First-principles data

orthorhombic PRe2 (Pnma)
functional: r²SCAN
bulk modulus: 316 GPa
expt.: bulk modulus = 304 GPa (powder)

cubic SZn
functional: r²SCAN-L
ΔH_f: -0.9 eV atom⁻¹
expt.: formation enthalpy = -206 kJ/mol, or -1.068 eV/atom (sphalerite, 298 K)

hexagonal GeMn3
functional: RPBE
remark: in its own antiferromagnetic order
magnetic moment per atom: 0.0 Bohr magnetons per atom
expt.: GeMn3 (D0_22, I4/mmm): saturation moment per atom = 0.23 μB (298 K, composition Mn3.4Ge)

mixed-valence perovskite AuCl3Cs, on the r2SCAN+rVV10 structure
functional: DD-r²SCANH with spin-orbit coupling
calculated E_g: 0.9 eV